TlInSe2 (I4/mcm): theory against experiment

C13. Calculations give 22.92 GPa with DFT (LDA), 15.25 GPa with DFT-r2SCAN, 11.4 GPa with DFT-PBE and 11.5 GPa with PET-OMat-S (machine-learned potential). Experiment gives 8.93 GPa (single crystal, ultrasonic pulse-echo overlap).

Lattice constant c. Calculations give 6.711 Å with DFT (LDA). Experiment gives 6.844 Å (TlSe type, 298 K, X-ray powder diffraction) and 6.833 Å (diffraction).

C33. Calculations give 81.05 GPa with DFT-r2SCAN, 87.01 GPa with DFT (LDA), 67.15 GPa with PET-OMat-S (machine-learned potential) and 68.65 GPa with DFT-PBE. In the lab it is 83.54 GPa (single crystal, ultrasonic pulse-echo overlap).